r²SCAN predicts that ordered MgTe$_{0.25}$Se$_{0.75}$ in R$\bar{3}$m has a formation energy of -1.32 eV per atom.

r²SCAN gives Ir$_{2}$Sc$_{5}$O$_{12}$ in C2/m a formation energy of -2.74 eV per atom.

r²SCAN+rVV10 predicts that Cd$_{2}$(C$_{4}$H$_{3}$O$_{2}$N$_{2}$)$_{2}$(C$_{2}$O$_{4}$)·2H$_{2}$O in P2$_{1}$/c has a formation energy of -0.72 eV per atom.

r²SCAN+U predicts that CaNiP2O7 in #2 has a formation energy of -2.60 eV per atom.

r²SCAN+rVV10 predicts that LiNa$_{3}$Si$_{3}$B$_{9}$ in R$\bar{3}$m has a formation energy of -0.14 eV per atom.

HSE gives copper germanium sulfide (Cu$_{2}$GeS$_{3}$) in Cmc2$_{1}$ a formation energy of -0.41 eV per atom. When Cu2GeS3 (Cc) is measured, the formation enthalpy is -214 kJ/mol (by electromotive force measurements).

r²SCAN+rVV10 gives gamma-CuBr in F-43m a formation energy of -0.30 eV per atom. When it is measured, the formation enthalpy is -105 kJ/mol, or -0.5441 eV/atom (zincblende, 298 K).

r²SCAN predicts that HgAg$_{3}$ in P2/m has a formation energy of 0.02 eV per atom.

r²SCAN gives ordered Hf$_{0.25}$Ti$_{0.75}$N in Pm$\bar{3}$m a formation energy of -1.90 eV per atom.

r²SCAN gives Ru$_{6}$Gd$_{2}$CsSi$_{4}$As$_{2}$ in I4/mmm a formation energy of -0.81 eV per atom.

r²SCAN gives Ac$_{6}$AsS$_{5}$ in P6$_{3}$/mmc a formation energy of -2.19 eV per atom.

r²SCAN+rVV10 gives Ba2BiScO6 in Fm-3m a formation energy of -2.76 eV per atom.